Computed values

DFT (PBE) gives AlCu (P-6m2, #187) ([1-100] axis strained uniaxially by -1%) a mean transverse strain of 0.320 %.

MS2 predicts that antifluorite sodium selenide ([001] axis strained uniaxially by +2%) has an energy relative to the unstrained cell of 1.239 meV/atom and a uniaxial stress, positive in tension of 0.819 GPa.

DFT (PBE) gives GaLuO3 (C2/m, #12) a formation energy of -2.67 eV/atom.

MACE-MPA-0 (machine-learned potential) predicts that PbBeS2 (R3m) has an elastic constant C11 of 83.16 GPa, an elastic constant C12 of 31.63 GPa, an elastic constant C13 of 18.78 GPa, an elastic constant C33 of 90.51 GPa and an elastic constant C44 of -26.76 GPa.

DFT-LDA gives a 2D slab of nickel oxide (NiO) (constrained to the SnO lattice) a density of states within about 0.2 eV of the Fermi level of 0.963 states/eV per atom.

PET-MAD-S 1.6 (machine-learned potential) gives As2Ga5P3 (R3m, #160) a bulk modulus of 72 GPa.

DFT (PBEsol) gives MnSe2Zn (C2/m, #12) (-1% equibiaxial strain in (001)) a magnetic moment of 0.00 μB/atom.

rev-vdW-DF2 predicts that AlAsGaN (P3m1, #156) (+4.5% strain along [1-100], no Poisson relaxation) has a density of states within about 0.2 eV of the Fermi level of 0.132 states/eV per atom and a uniaxial stress, positive in tension of 4.348 GPa.

r2SCAN meta-GGA gives CCr2N (R-3m, #166) (FM state) (remark: doubtful) a formation energy of -0.27 eV/atom.

r2SCAN meta-GGA predicts that zirconium disilicide (ZrSi2) (Cmcm, #63) has a volume of 16.8 Å³/atom. In the lab, it shows a volume of 16.79 Å³/atom (diffraction).

HSE06 hybrid DFT gives a sheet of ZrMoP2Cl2 a computed band gap of 0.00 eV.

DFT (PBEsol) predicts that AlGaNP (Pmc21, #26) (-1.5% equibiaxial strain in (001)) (remark: doubtful: the gap is so narrow that the bands may be crossed or inverted) has a computed smallest direct gap of 0.242 eV.

DFT-LDA gives CaCo2Mn2Zr (Imm2, #44) a magnetic moment of 0.63 μB/atom.

PET-OMat-S (machine-learned potential) gives Ti2CH (R-3m, #166) a formation energy of -0.72 eV/atom.

r2SCAN meta-GGA predicts that GeO8Si3 (P-4m2, #115) has a formation energy of -2.65 eV/atom.

DFT (PBEsol) predicts that PtSeTe (P-6m2, #187) has a density of states within about 0.2 eV of the Fermi level of 0.535 states/eV per atom.

PBE0@PBE predicts that alpha-gallium oxide (R-3c, #167) has a computed band gap of 5.13 eV. Measurements on it find a band gap of 5.1 eV (α, corundum).

GLLB-SC gives Al3O6Y (C2/m, #12) (under biaxial strain of -3.6% in the (001) plane, other dimensions fixed) a computed band gap of 8.81 eV.

PET-OMat-S (machine-learned potential) predicts that AlAsBa2Se6 (P4/mmm, #123) has a volume of 27.2 Å³/atom.

HSE06@PBE gives As2Mg2Sr (P-3m1, #164) a computed band gap of 2.00 eV.

DFT (PBE) predicts that a 2D slab of BiSb3Se3Te3 (strained -1.2% along both in-plane axes) has an electron effective mass of 0.11 m_e.

Tersoff (force field) gives Ge9Si7 (Pm) (-1.2% biaxial strain in the (100) plane) a volume of 21.1 Å³/atom.

PET-OMAD-S (machine-learned potential) predicts that bismuth-IV (Cmce, #64) (-0.5% equibiaxial strain in (100)) has a volume of 30.7 Å³/atom. In experiments on unstrained Bi (R-3m), the volume is 35.38 Å³/atom (diffraction).

DFT (PBEsol) gives TaNbAsP (Cm) a volume of 16.3 Å³/atom.